* cubic perovskite SrTiO₃, -1.2% biaxial strain in the (111) plane: DD-r2SCANH calculated bandgap 3.8 eV; vs experimental value: unstrained SrTiO3 (Pm-3m): band gap = 3.1 eV (powder, diffuse reflectance)
* SnGeO₃ [R3̄], +2% uniaxial strain along [11-20]: LDA calculated bandgap 2.1 eV
* CaH₂Te₂ [P3̄m1]: HSE06 calculated bandgap 3.0 eV
* MoZn [I4/mmm], +1% biaxial strain in the (100) plane: HSE06 calculated bandgap 0.0 eV